Calculated properties

InGaN₂ (Pmn2₁), (100) facet, 6.8 Å film by PBE+D3(BJ) => ionization potential 5.55 eV
HfZrN₂ (R-3m), neutral vacancy on the N sublattice (VN), 28-atom cell by r2SCAN meta-GGA => density of states within about 0.4 eV of the Fermi level 0.324 states/eV per atom
KYF₄ (potassium yttrium tetrafluoride), (11-20) film, about 8 Å thick (on the ordered crystal's own axes) by DFT (PBE) => computed smallest direct gap 6.404 eV
Ag₃NbO₄ (C2/c) by PET-OMat-S (machine-learned potential) (remark: doubtful: it relaxed to a cell whose proportions differ from the given one's by over 8%) => elastic Debye temperature 183.4 K
TaNi₃ (Pmmn) by DFT (PBE) => density of states within about 0.2 eV of the Fermi level 0.627 states/eV per atom
hexagonal-diamond Ge (P63/mmc), (10-10) surface, 6.9 Å film, hydrogen-capped by DFT (PBEsol) => surface energy relative to the bulk and H2 molecules 0.324 J/m²
NbSn2Se6 (C2/m) by DFT (PBE) => density of states within about 0.2 eV of the Fermi level 0.263 states/eV per atom
Na2NiO2 (Immm), neutral Ni vacancy, 35-atom cell by r2SCAN meta-GGA => mean outward shift of the defect site's first shell of neighbours 0.285 Å, largest shift of a host atom 0.328 Å
B1 calcium selenide, (001) facet, 11.8 Å film by DFT (PBE) => computed smallest direct gap 2.232 eV [experiment: bulk CaSe (Fm-3m): smallest direct gap = 4.9 eV]
PdAuSn8 (C222), (010) surface, 17.3 Å film by DFT (PBEsol) => mean distance to the nearest neighbour 2.776 Å, distance between the film's outermost nuclei 14.26 Å, shortest distance between two atoms 2.733 Å
Li3Cl2Br (P3m1) by HSE06 hybrid DFT => computed widest gap near the Fermi level 6.259 eV, computed gap between filled and empty levels 6.259 eV
HfSiO₄ (hafnium silicate) (F-43m), neutral vacancy on the O sublattice (VO), 24-atom cell, from the pure elements by SevenNet-l3i5+D3(BJ) (machine-learned potential) => defect formation energy 5.91 eV
In4Se3S (Cm) by r2SCAN+rVV10 (remark: doubtful: it includes the strain energy of another functional's geometry) => energy of formation -0.67 eV per atom
Ni3Zn2Ga (P4/mmm), (110) surface, 5.9 Å film by DFT-LDA => density of states within about 0.2 eV of the Fermi level 0.565 states/eV per atom
SnSi₃O₈ (Immm), Sn-site Bi (BiSn), 1 in 4 by HSE06 hybrid DFT => computed widest gap near the Fermi level 1.926 eV, computed gap between filled and empty levels 0.946 eV, net spin moment of the cell 1 μB, largest spin moment on one atom 0.163 μB
Ta₂O₅ (tantalum pentoxide) (Pmmn), O-site N (NO) (site 3 of 3), 5% N by rSCAN (remark: doubtful) => net spin moment of the cell 1 μB, largest spin moment on one atom 0.532 μB
InAl₂GaAs₃Sb (Cm), (010) facet, 6.2 Å film by PBE0@PBE => electron affinity 4.22 eV
Zr₄Co₂FeNiIn₂ (Amm2) by DFT-LDA => density of states within about 0.4 eV of the Fermi level 0.896 states/eV per atom
Hf₂ZrSe₆ (P-31m), sheet, 4 layers by PBE+D3(BJ) => mean distance to the nearest neighbour 2.672 Å, height between the outermost atoms 21.40 Å, mean spacing of the layers 6.072 Å
HfVSe₄ (P2/m), sheet, 1 layer by DFT-LDA => net moment 0.16 μB per atom
Al₃InAsSb₃ (R3m) by PBEsol+D3(BJ) => computed band gap 0.50 eV
MnCoPdNi (Pmm2) by MACE-MPA-0 (machine-learned potential) => lowest optical phonon at the zone centre (negative if imaginary) 124.1 cm⁻¹
rock-salt YN (Fm-3m), (001) surface, 12.1 Å film by DFT (PBEsol) => electron affinity 3.16 eV
Gd₂LuScO₆ (P2₁/c) by HSE06 hybrid DFT => net moment 1.40 μB per atom
Hf₂Zr₄C₃N₃ (C2/m), (100) facet, 4.9 Å film by DFT (PBE) => surface energy 3.23 J/m²
CaSO₄ (calcium sulfate) (F-43m), neutral vacancy on the S sublattice (VS), 24-atom cell by PW91 => net spin moment of the cell 6 μB, largest spin moment on one atom 1.210 μB
In₂Te₃ (indium(III) telluride) (R-3m), sheet, 1 layer by PBE+D3(BJ) => work function 5.32 eV
CsPbBr₃ (cesium lead bromide) (I4/mcm), (100) facet, 4.2 Å film by HSE06@PBE => electron affinity 3.73 eV
Pt₂SSe₂Te (P3m1) by r2SCAN+D3(BJ) => lattice constant a 3.772 Å, lattice constant c 10.27 Å
tr6-calcium disilicide, neutral vacancy on the Si sublattice (VSi) (site 2 of 2), 24-atom cell, Si-rich by PET-MAD-S 1.6 (machine-learned potential) => defect formation energy 2.48 eV
MgZnSe₂ (R3m), (11-20) facet, 6.1 Å film by PET-OMat-S (machine-learned potential) => surface energy 0.39 J/m²
ZnCdCu2F8 (I422) by SevenNet-0 (machine-learned potential) => highest zone-centre vibration of the computed cell 425.3 cm⁻¹